DFT results

ScPdSn (F4̄3m) by HSE06 => lowest optical phonon at the zone centre (negative if imaginary) 147.5 cm⁻¹
ordered SrNiSi₂.₅Ge₀.₅ (Amm2), under 2 GPa by MACE-MPA-0 (machine-learned potential) (remark: without LO-TO splitting) => highest zone-center phonon 344 cm-1
cubic sodium tungstate by PET-MAD-S 1.6 (machine-learned potential) => mean lattice thermal conductivity at 300 K 2.437 W/(m K), mean lattice thermal conductivity at 300 K with a single isotope of each element 2.461 W/(m K)
Sb₂AsP₉ (P1) by rVV10 => formation energy 0.10 eV/atom
CaMn₂NAs (Cmcm) by SOGGA => magnetic moment 0.00 μB/atom
NbIr₂Cu (I4/mmm) by GGA-PBEsol => resistivity times mean free path, ρλ (mean over directions) 9.000 10⁻¹⁶ Ω m², resistivity times mean free path, ρλ (in the basal plane) 11.50 10⁻¹⁶ Ω m², resistivity times mean free path, ρλ (along c) 6.271 10⁻¹⁶ Ω m², Poisson's ratio (Hill average) 0.322, longitudinal speed of sound in a polycrystal 5.247 km/s, transverse speed of sound in a polycrystal 2.691 km/s
Rb₂LiAlCl₆ (Fm3̄m) by WC (remark: doubtful) => hole mass (harmonic mean over directions) 1.358 m_e
Mn₃Co₄Pb (I4/mmm) by r²SCAN => lowest optical phonon at the zone centre (negative if imaginary) 126.6 cm⁻¹
barium triselenide (BaSe₃) (Cmcm) by PET-OMat-S+D3(BJ) (machine-learned potential) => formation energy -0.98 eV/atom
MnCo₅Pt₂ (I4/mmm) by optB86b-vdW => formation energy -0.05 eV/atom
cyclohexaselenium (selenium), under 4 GPa by PET-MAD-S 1.6+D3(BJ) (machine-learned potential) => volume 23.1 Å³/atom [measured: Se (R-3) at ambient pressure: volume 27.51 Å³/atom (diffraction)]
In3Al5P6As2 (R3m), on the lattice of In3Al5P6Sb2 by HSE06 => calculated smallest direct gap 1.414 eV
BiAlO₃ (Cm), constrained to the BiGaO₃ lattice by r2SCANh+SOC => calculated smallest direct gap 3.717 eV
ordered Hf₀.₈Ti₀.₂S₁.₂Se₀.₈ (P3m1), -1% strain applied along the [11̄00] axis by PBEsol+DMFT => largest lasting moment of a d shell in the paramagnet 0.000 μB, largest instantaneous moment of a d shell 1.434 μB
InGa₃Al₂As₆ (Pmm2) by r²SCAN (remark: without LO-TO splitting) => highest zone-center phonon 372 cm-1
InGa5Sb6 (P3m1), -1% biaxial strain in the (10-10) plane by GGA-PBEsol (remark: without LO-TO splitting) => highest zone-center phonon 219 cm-1
Na2InAlSeS3 (P1) by r²SCAN => static dielectric constant 7.5
ScPt₂Si₂ (I4/mmm), constrained to the ScNi₂Si₂ lattice by vdW-DF-C09 => density of states within about 0.2 eV of the Fermi level 0.384 states/eV per atom
Sr2RuAlO6 (Fm-3m), +1% biaxial strain in the (001) plane by MS1 (remark: not the ground state) => volume 11.7 Å³/atom
Hf₃TaRh₄ (Cm) by r²SCAN => longitudinal speed of sound in a polycrystal 4.265 km/s, transverse speed of sound in a polycrystal 1.746 km/s, elastic Debye temperature 228.2 K
ordered SnS₁.₅Te₀.₅ (Pmn2₁) by r2SCAN+D3(BJ) => highest zone-centre vibration of the computed cell 325.7 cm⁻¹
Ruddlesden-Popper Ba2ZrO4 (I4/mmm), -4.5% biaxial strain in the (001) plane, other dimensions held by GGA-PBEsol (remark: without LO-TO splitting) => highest zone-center phonon 690 cm-1
RbK₂ReO₄ (I4̄), under 15 GPa by GLLB-SC => calculated smallest direct gap 3.794 eV
Rh₅Ru (P4/mmm) by HSE06 => density of states within about 0.2 eV of the Fermi level 0.835 states/eV per atom